Crystal  Space group  System  Theory  Remark  Result  measured
C  -  B substituting for C in a sheet, under +2% of biaxial strain in its plane, 5.56% B  PBEsol  -  work function 5.4 eV  -
tetragonal Li2MgBi  P4/mmm, No. 123  -  PET-OMat-S (machine-learned potential)  -  elastic constant C44 21.15 GPa; Poisson's ratio (Hill) 0.195; polycrystalline longitudinal sound velocity 3.599 km s⁻¹; speed of sound (shear waves, polycrystal) 2.216 km s⁻¹; θ_D from elastic constants 262.9 K  -
PVO4  I-4  -  PBE  doubtful  direction-averaged hole mass m_h (harmonic mean) 7.093 mₑ  -
cinnabar-type CdTe  P3221  -  WC  -  theoretical band-gap energy 0.0 eV  CdTe (F-43m): band gap = 1.51 eV (single crystal, 300 K, optical absorption)
hexagonal TaVNb4N6  P-62m, No. 189  -  SCAN  -  electronic DOS in a window of about ±0.4 eV centered on the Fermi energy 0.107 states/eV per atom  -
monoclinic ordered Si0.5Ge0.5  C2/m, No. 12  (1 0 0) face, 11.9 Å thick hydrogen-passivated film  PBE  -  EA 3.5 eV  -
monoclinic ZnSnO3  C2/m, No. 12  (0 0 1) face, film thickness 15.3 Å  r²SCAN  doubtful: it includes the strain energy of another functional's geometry  γ_surf 1.0 J m⁻²  -
trigonal TiSnS3Se  P3m1, No. 156  vanadium atom occupying a titanium lattice site, site fraction 1/4  PBE  doubtful: it includes the strain energy of another functional's geometry  substitutional energy 1.6 eV  -
alpha-cristobalite GeO2  P41212  -  revPBE  -  electron effective mass 0.48 mₑ  -
NaBiS2  R-3m  (11-20) surface, 12.2 Å film  HSE06@PBE  -  theoretical band-gap energy 2.4 eV  NaBiS2 (alloy, Fm-3m): band gap = 1.4 eV (nanostructure, optical absorption)
monoclinic Ga3PAsSb  Cm, No. 8  -  PBEsol  -  a-axis length 13.43 angstrom; unit cell dimension b 4.057 angstrom; cell length c 5.725 angstrom; mass density 5.139 g/cc; average nearest-neighbour interatomic distance 2.421 angstrom; lattice parameter β (conventional cell) 115.2 deg  -
trigonal ordered W0.5Mo0.5S0.5Te1.5  P3m1, No. 156  neutral sulfur monovacancy (V_S), 24-atom supercell  rev-vdW-DF2  doubtful  total magnetic moment per cell 0.223 μ_B; largest local spin magnetic moment μ_spin 0.073 μ_B  -
cubic Cd2HF3  Pn-3m, No. 224  -  PBE  -  electron effective mass 0.87 mₑ  -
Ag2Cu2Al  I4mm  (110) surface, 6.3 Å film  PBE+D4  doubtful: it includes the strain energy of another functional's geometry  γ_surf 1.6 J m⁻²  -
monoclinic Ti3NiSi4  Pm, No. 6  -  r²SCAN  doubtful  unit cell dimension b 3.777 angstrom; cell length c 6.171 angstrom  -
trigonal TiSiC2  P3m1, No. 156  (11-20) face, film thickness 8.1 Å  HSE03  -  EA 3.0 eV  -